{"compound": "SrTiO3", "space_group": "Imma", "method": "SevenNet-l3i5 (machine-learned potential)", "volume [Å³/atom]": 12.2, "measured": "SrTiO3 (Pm-3m): volume 11.91 Å³/atom (diffraction)"}
{"compound": "ordered Ga0.5Al0.5N", "space_group": "P-6m2", "method": "DFT (PBE)", "volume [Å³/atom]": 10.8}
{"compound": "Ge2Sb2S5", "space_group": "Cm", "system": "+1.6% uniaxial strain along [001]", "method": "DFT (r2SCAN)", "remark": "doubtful: the cells may differ in a second way, such as a distortion that only some of them made, so their differences needn't come from the stated change", "volume [Å³/atom]": 24.1}
{"compound": "Ti2MnCo", "space_group": "P4/mmm", "method": "PET-OMat-S (machine-learned potential)", "volume [Å³/atom]": 13.1}
{"compound": "Li2AuZnCd4", "space_group": "R3m", "method": "DFT (PBE)", "volume [Å³/atom]": 18.5}
{"compound": "LuTaO4", "space_group": "P2_1", "method": "DFT (PBE)", "volume [Å³/atom]": 11.9, "measured": "LuTaO4 (P2/c): volume 11.92 Å³/atom (diffraction)"}
{"compound": "KInSe2", "space_group": "I-42d", "method": "PET-OMat-S (machine-learned potential)", "volume [Å³/atom]": 34.6, "measured": "KInSe2 (C2/c): volume 31.17 Å³/atom (diffraction)"}
{"compound": "Pb2ZrNbO6", "space_group": "P4/mmm", "system": "-0.75% uniaxial strain along [001]", "method": "DFT (PBE)", "volume [Å³/atom]": 14.1}
{"compound": "Ru3Cu2NiAl6", "space_group": "Cmmm", "method": "DFT (PBEsol)", "volume [Å³/atom]": 12.9}
{"compound": "Co", "space_group": "Fm-3m", "method": "MACE-MPA-0 (machine-learned potential)", "volume [Å³/atom]": 10.9, "measured": "volume 11.17 Å³/atom (diffraction)"}
{"compound": "ordered ZnSe0.2Te0.8", "space_group": "C2/m", "method": "revPBE", "volume [Å³/atom]": 23.5}
{"compound": "K2NiF4", "space_group": "I4/mmm", "method": "MACE-MPA-0 (machine-learned potential)", "remark": "not the ground state", "volume [Å³/atom]": 15.8, "measured": "volume 14.99 Å³/atom (diffraction)"}